## alpha-quartz SiO2 in P3221, #154, Ge_Si–N_O, charge 0, spin 1/2, about C1 symmetry, nucleus: O with 2 Si at 1.61 Å, 2.67 Å from the atom with the most spin
r2SCAN on HSE06 geometries results
quadrupole coupling eQVzz/h of ¹⁷O: -4.95 MHz
net spin on the atom (in its Voronoi cell): 0.042 electrons

## gaseous OsCl3⁺, triplet, cation of: osmium trichloride
ωB97M-V//ωB97X-D3(BJ) results
remark: the singlet is spin-contaminated, so the true gap is probably about twice this
electronic energy of the singlet relative to the triplet: 0.36 eV

## atomic H on the Al/Ir-terminated IrAl(110) surface, the most weakly bound atom of an adsorbed layer of 9.8 H atoms/nm² (5 per cell), with the others left on the surface, most stable site
rev-vdW-DF2 results
vibrational frequency of H in the fixed host (lowest of three modes): 498 cm⁻¹
vibrational frequency of H in the fixed host (middle of three modes): 655 cm⁻¹
vibrational frequency of H in the fixed host (highest of three modes): 1962 cm⁻¹

## GaEt3 adsorbed on bare C54-TiSi2(001), coverage 0.64 per nm², intact
r2SCAN+rVV10 results
remark: the thin slab distorts; the surface is metastable, as it has a lower form; at best metastable, as a reacted form is lower in r2SCAN+rVV10
shortest bond from adsorbate Ga to surface Ti: 2.92 Å
shortest bond from adsorbate C to surface Ti: 2.48 Å
shortest bond from adsorbate Ga to surface Si: 2.50 Å
shortest bond from adsorbate H to surface Ti: 2.04 Å
largest change in Ga-C bond length on adsorption: 0.123 Å
largest change in C-H bond length on adsorption: 0.022 Å

## vapor-phase ligand metathesis of SiH2Cl2 with Zn(C2H5)2 giving SiH2ClCH2CH3 and Zn(C2H5)Cl
ωB97X-D3(BJ) results
reaction entropy at 298 K and 1 bar: 2.1 J/(mol K)
zero-point contribution to the reaction enthalpy: 3.0 kJ/mol

## Si–N bond cleavage by aqueous NH2O⁻ in the silicon nitride cluster model Si(OH)3-N(SiH3)2, 3 further explicit waters, etchant at 1 mol/L, associative path
ωB97M-V/SMD//B3LYP-D4 results
remark: this method missed its lab check
Gibbs energy of the reactant complex relative to the separated reactants (25 °C): -29.4 kJ/mol
Gibbs energy of the first transition state relative to the separated reactants (Si-O forms, 25 °C): 11.4 kJ/mol
Gibbs energy of the intermediate relative to the separated reactants (adduct, 25 °C): -9.5 kJ/mol
Gibbs energy of the second transition state relative to the separated reactants (Si-N breaks, 25 °C): 41.3 kJ/mol
Gibbs energy of the product complex relative to the separated reactants (25 °C): -39.1 kJ/mol

## a free-standing (110) film of 6 cation layers cut from polar orthorhombic (Pca21) HfO2, polar axis c, bare
one-shot HSE06 on r2SCAN+rVV10 orbitals and geometries results
remark: not checked against measurements
surface energy (mean of both faces): 1.66 J/m²
energy relative to the bulk monoclinic (P21/c) phase: 700.2 meV per cation
energy of the crystal that it was cut from relative to the bulk monoclinic (P21/c) phase: 71.9 meV per cation

## AlF3 in its bulk form in R-3c, etch reaction AlF3(s) + 3 Hacac(g) → Al(acac)3(g) + 3 HF(g)
HSE06-D3(BJ)//r2SCAN+rVV10 results
remark: only r2SCAN+rVV10 has a lab check's verdict
overall reaction energy per atom removed: 1.96 eV

## α-Al2O3, V_O–H_i, in its lowest form at each charge
r2SCAN results
remark: not checked against measurements
lowest principal value of the elastic dipole (positive if it expands the crystal) (charge -1, Fermi level at the valence band top): -3.8 eV
middle principal value of the elastic dipole (positive if it expands the crystal) (charge -1, Fermi level at the valence band top): 6.7 eV
highest principal value of the elastic dipole (positive if it expands the crystal) (charge -1, Fermi level at the valence band top): 20.1 eV

## the reaction NH* + O* → OH* + N* on Ir(211)
optB88-vdW//rev-vdW-DF2 results
remark: not checked against measurements
reaction energy (each species adsorbed separately): 0.15 eV

## tungsten carbide WC in P-6m2, #187, randomly placed H atoms on C sites, 2.9 per 100 lattice sites, or 6% of the C sites, atoms at rest, averaged over directions
r2SCAN + Kubo-Greenwood on PBEsol geometries results
remark: not checked against measurements; the extrapolation to zero broadening is over 20% unsure
residual resistivity: 65.8 μΩ cm
residual resistivity per defect concentration: 22 μΩ cm per % of sites

## gas-phase dissociative ionization e⁻ + BMe2(OEt) → BMe2⁺ + OEt + 2 e⁻
CCSD(T)//ωB97X-D3(BJ) results
remark: not checked against measurements; a structure keeps a stray imaginary mode
thermochemical threshold energy at 0 K: 11.97 eV

## the gas-phase dissociative ionization e⁻ + GaH2(NEt2) → GaH(NEt2) + H⁺ + 2 e⁻
ωB97M-V//ωB97X-D3(BJ) results
remark: not checked against measurements
thermochemical threshold energy at 0 K: 16.92 eV

## gaseous Ir(acac)(chd), acac: acetylacetonato, chd: 1,3-cyclohexadiene
PBE0-D3(BJ) results
dipole moment: 1.60 D
HOMO energy: -5.80 eV
theoretical HOMO-LUMO gap: 4.62 eV
zero-point energy: 627.4 kJ/mol
standard entropy at 298 K: 499 J/(mol K)
harmonic wavenumber of the strongest infrared band: 1628 cm-1

## an isolated pair of neutral Be and Mg atoms, lowest electronic state found, relative to the separate atoms
scalar-relativistic Hartree-Fock results
remark: not checked against measurements
interaction energy (0.25 Å apart): 784.5 eV
interaction energy (0.3 Å apart): 561.6 eV
interaction energy (0.35 Å apart): 418.1 eV
interaction energy (0.4 Å apart): 311.1 eV
interaction energy (0.45 Å apart): 232.6 eV
interaction energy (0.5 Å apart): 175.2 eV

## InGaZnO4 with an amorphous structure, Zn atom (bonded to 4 O; 2.59 Å from the defect) at interstitial H (charge -1; as a hydroxyl; nearest metals In at 2.6 Å, Zn at 2.6 Å, Ga at 2.7 Å, Ga at 2.8 Å and In at 3.0 Å)
r2SCAN results
remark: such values missed their lab check; a learned potential made the glass; metals trap two of the electrons, and in HSE06 such forms are almost never as stable as charge +1; includes a lasting rearrangement of the glass
quadrupole coupling C_Q of ⁶⁷Zn: 14.0 MHz
field-gradient asymmetry η: 0.75

## gaseous Si(O)H2⁻, doublet, anion of: dihydridooxosilicon
ωB97X-D3(BJ) results
harmonic wavenumber (mode 1 of 6 in ascending order): 702 cm-1
harmonic wavenumber (mode 2 of 6 in ascending order): 741 cm-1
harmonic wavenumber (mode 3 of 6 in ascending order): 950 cm-1
harmonic wavenumber (mode 4 of 6 in ascending order): 1076 cm-1
harmonic wavenumber (mode 5 of 6 in ascending order): 1933 cm-1
harmonic wavenumber (mode 6 of 6 in ascending order): 1943 cm-1

## 4H-SiC, Zn_Si defect, 4H polytype, charge 0, spin 1, on the hexagonal site of Si, about Cs symmetry, nucleus: Si with 4 C at 1.87 to 1.90 Å, 1.87 Å from the atom with the most spin
HSE06 results
net spin on the atom (in its Voronoi cell): 0.009 electrons
net s spin on the atom (in its PAW sphere): -0.002 electrons
net p spin on the atom (in its PAW sphere): -0.002 electrons
net d spin on the atom (in its PAW sphere): 0.009 electrons

## H⁺ release by CH6N⁺ in water to form its conjugate base CH5N, ligand, in any protonation state: methylamine
DLPNO-CCSD(T)/CBS//B3LYP-D4 plus ωB97M-V/SMD solvation with no outer waters and a literature proton hydration energy results
remark: the same calculation in ωB97M-V/SMD missed its lab check; the method's mean absolute error on like measurements is 3.2 log units
pKa at 25 °C: 9.8

## LaB2C2 in P4/mbm, #127, r2SCAN structure
r2SCAN + SOC + Boltzmann transport with a constant mean free path results
remark: not checked against measurements
transverse orbital magnetoresistance Δρ/ρ (averaged over three axes, with field times mean free path at 100 T nm): 1.7 %
transverse orbital magnetoresistance Δρ/ρ (averaged over three axes, with field times mean free path at 1000 T nm): 30 %
longitudinal orbital magnetoresistance Δρ/ρ (averaged over three axes, with field times mean free path at 100 T nm): 0.098 %
longitudinal orbital magnetoresistance Δρ/ρ (averaged over three axes, with field times mean free path at 1000 T nm): 3.2 %

## tantalum cobalt boride TaCoB2 in Pnma, #62, axes b < a < c
r2SCAN results
lattice constant a: 5.904 Å
lattice constant b: 3.138 Å
lattice constant c: 8.109 Å
measured: a = 6.007 Å (quoted experiment, on the paper's own axes)

## clean (0001) facet of Ru, reaction MoCl5 → MoCl4* + Cl* at a full inhibitor layer of 3-hexyne (bound by hexyne → C6H9* + ½ H2; 3.2 per nm²), 1.57 nm² cell, gas at 10 Pa
transition-state theory on optB88-vdW//r2SCAN+rVV10 results
remark: not checked against measurements; a product has no bond to the surface, and might desorb; an unconfirmed saddle; each molecule is taken to wait as the bound ion; the adsorbed precursor is ionized, so this holds only at about one per cell; the product can fall back, so it assumes a further step that takes 1 s; with estimated vibrations
log10 of the net rate per site in s⁻¹, ignoring competing reactions (250 °C): -0.7
log10 of the net rate per site in s⁻¹, ignoring competing reactions (400 °C): -3.1
log10 of the net rate per site in s⁻¹, ignoring competing reactions (550 °C): -5.1

## Al substituting for Si at the coincidence interface of C54 TiSi2(001) with Ru(0001), most stable site, one solute atom per 0.79 nm², matched at 1:3 surface cells, rotated by 29.9°, Ru strained by 2% and 1.4%, with a the shortest axis and c the longest
r2SCAN results
remark: an idealized interface, with no sites tried inside the Ru
shortest Al-Ru distance from the solute: 2.53 Å
shortest Al-Si distance from the solute: 2.58 Å
shortest Al-Ti distance from the solute: 2.66 Å
Bader charge of the Al solute: 1.53 e
Voronoi volume of the Al solute: 13.9 Å³

## amorphous In-Ga-Zn oxide (In:Ga:Zn = 5:1:3), O atom (bonded to 4 In; 3.49 Å from the defect) at an O vacancy holding two H (charge 0; as two H on metals; the missing O was bonded to 2 In and 1 Zn; nearest metals In at 2.1 Å, In at 2.1 Å, Zn at 2.2 Å, In at 3.2 Å and Zn at 3.2 Å)
r2SCAN results
remark: not checked against measurements; a learned potential made the glass; with the core hole its sign may differ
initial-state O 1s binding-energy shift (relative to its element's mean in the defect-free film): -0.09 eV
initial-state O 1s binding-energy shift (relative to the same atom without the defect): -0.49 eV

## gaseous IrCp(NCMe), name: (acetonitrile)(cyclopentadienyl)iridium
ωB97M-V//ωB97X-D3(BJ) results
Ir 5d share of the extra electron's orbital in the relaxed anion: 50 %
C 2p share of the extra electron's orbital in the relaxed anion: 45 %
root-mean-square radius of the extra electron's orbital in the relaxed anion: 2.1 Å

## CCHCHCHC adsorbed on Co(0001)
rev-vdW-DF2 results
remark: this method missed its lab check
formation energy (against CH4(g) and H2(g)): 5.10 eV

## dissociation of adsorbed SiH3I into SiH3* and I* on Si-terminated CoSi2(111)
r2SCAN+rVV10//rev-vdW-DF2 results
remark: the same calculation in rev-vdW-DF2 missed its lab check
activation barrier from the adsorbed reactant: 0.53 eV
energy of the transition state relative to the gas-phase reactant: 0.13 eV

## zinc-blende BP in F-43m, #216, O_P defect, charge +1, no free-carrier scattering, 1e20 defects/cm³
HSE06 (partly with r2SCAN force constants) + T-matrix and Boltzmann transport results
remark: the same calculation in r2SCAN missed its lab check on dopants that give free carriers
mean phonon-defect scattering rate (1.5 THz): 0.10 ns⁻¹
mean phonon-defect scattering rate (2 THz): 0.32 ns⁻¹
mean phonon-defect scattering rate (3 THz): 1.7 ns⁻¹
mean phonon-defect scattering rate (4 THz): 6.0 ns⁻¹
mean phonon-defect scattering rate (6 THz): 47 ns⁻¹
mean phonon-defect scattering rate (8 THz): 86 ns⁻¹

## hydroxylated monoclinic ZrO2(-111) surface with a bridging OH density of 4.5 nm⁻², reaction O-H* + O-Zr(NEtMe)3* → (O)2Zr(NEtMe)2* + HNEtMe (later ligand exchange; following O-H* + Zr(NEtMe)4 → O-Zr(NEtMe)3* + HNEtMe; the grafted Zr is bonded to two O of the surface), 1.33 nm² cell
transition-state theory on ωB97M-V//r2SCAN+rVV10 results
remark: r2SCAN+rVV10 missed its lab check on barriers; the products lie above the transition state
log10 of the rate constant of crossing the barrier in s⁻¹ (100 °C): -3.5
log10 of the rate constant of crossing the barrier in s⁻¹ (200 °C): 0.0
log10 of the rate constant of crossing the barrier in s⁻¹ (300 °C): 2.4
log10 of the rate constant of crossing the barrier in s⁻¹ (400 °C): 4.0

## wurtzite-type CoO(0001) surface with a bridging OH coverage of 5.7 nm⁻² (model of the native oxide of Co), reaction OH* + Hacac → acac* + H2O (Hacac = acetylacetone (enol)), 1.40 nm² cell
optB88-vdW//r2SCAN+rVV10 results
remark: not checked against measurements; this method nearly closes the oxide's gap
reaction energy (from the separated reactants to the adsorbed products): -1.43 eV
reaction energy (from the separated reactants to the separated products): -0.76 eV
desorption energy of the gaseous product: 0.67 eV

## the reaction CH2CHCC* → CHCHCC* + H* on Mo/N-terminated β-Mo2N(001)
RPBE//rev-vdW-DF2 results
remark: not checked against measurements; the program warned about an electronic state
reaction energy (each species adsorbed separately): 0.17 eV

## β-Si3N4, Ti_Si defect, net spin 1 μB at charge -1 and 2 μB at charge -2
r2SCAN + one-dimensional multiphonon theory with HSE06 coupling results
remark: other routes probably dominate; depends on where the coupling is taken; such values missed their lab check badly, and real capture can be far faster
direct multiphonon capture cross-section at 300 K (electron capture at charge -1): 4.4e-21 cm²